rSCAN run on O₄ScTa [C2/m] (remark: doubtful: it includes the strain energy of another functional's geometry) finished: formation energy = -3.5 eV per atom
PBE+D3(BJ) run on 2H-S₂Ta [P6₃/mmc] finished: formation energy = -1.2 eV per atom; vs experiment: formation enthalpy -354 kJ/mol, or -1.223 eV/atom (powder, Kubaschewski's thermochemical tables)
r2SCAN run on ordered Cd₀.₅Mg₀.₅MoO₄ [P2] (remark: doubtful: it includes the strain energy of another functional's geometry) finished: formation energy = -2.2 eV per atom
PBE run on ordered Sn₀.₄Ge₀.₆Se₀.₄Te₀.₄S₀.₂ [Cm] (remark: doubtful: it includes the strain energy of another functional's geometry) finished: formation energy = -0.2 eV per atom
PBE run on Sr2TiNbO6 [I4/m] (remark: doubtful: it includes the strain energy of another functional's geometry) finished: formation energy = -3.0 eV per atom
PBE run on Na2AgAs [Cmcm] finished: formation energy = -0.4 eV per atom
WC run on GeCrTe3 [R-3] (remark: doubtful: it includes the strain energy of another functional's geometry) finished: formation energy = -0.1 eV per atom
PBE run on B₄NP₃ [P4̄3m] finished: formation energy = -0.3 eV per atom
LDA run on BN [P6̄m2], freestanding sheet, 1 layer finished: formation energy = -1.5 eV per atom
PBEsol+D3 run on CsGaS₂-mC16 (remark: doubtful: it includes the strain energy of another functional's geometry) finished: formation energy = -1.3 eV per atom
MACE-MPA-0 (machine-learned potential) run on BiPPd₂Sr [I4mm] finished: formation energy = -0.7 eV per atom
MACE-MPA-0 (machine-learned potential) run on AlCoCu [P3m1] finished: formation energy = 0.0 eV per atom
MACE-MPA-0 (machine-learned potential) run on ordered Zr₀.₅Ti₀.₅S₂ [Cmmm] finished: formation energy = -1.3 eV per atom
PBEsol run on Cd₄Hg₂SSeTe₄ [C2] finished: formation energy = -0.3 eV per atom
LDA run on As₃Br₃Ca₂Si₂ [Cm] (remark: doubtful: it includes the strain energy of another functional's geometry) finished: formation energy = -0.8 eV per atom
r2SCAN+rVV10 run on Ga₅InTe₆ [Cm] (remark: doubtful: it includes the strain energy of another functional's geometry) finished: formation energy = -0.4 eV per atom
PET-OMat-S+D3(BJ) (machine-learned potential) run on ordered Ga₀.₅Al₀.₅P₀.₇₅As₀.₂₅ [Pm] finished: formation energy = -0.4 eV per atom
SCAN run on ordered CuAl₀.₅Ga₀.₅S₂ [I4̄] (remark: doubtful: it includes the strain energy of another functional's geometry) finished: formation energy = -0.8 eV per atom
r2SCAN run on Al₂InN₃ [P3m1] finished: formation energy = -1.0 eV per atom
LDA run on MoSeTe [Cm] (remark: doubtful: it includes the strain energy of another functional's geometry) finished: formation energy = -0.5 eV per atom
vdW-DF-cx run on LiO₃Sb [R3̄] finished: formation energy = -1.7 eV per atom
PBE run on GeSiCSn [P3m1] finished: formation energy = 0.4 eV per atom
PBE+D3(BJ) run on Mo₄ReS₁₀ [Cm], freestanding sheet, 1 layer finished: formation energy = -0.8 eV per atom
r2SCAN+rVV10+SOC run on NbS₄Se₂W₂ [Cm], freestanding sheet, 1 layer finished: formation energy = -0.9 eV per atom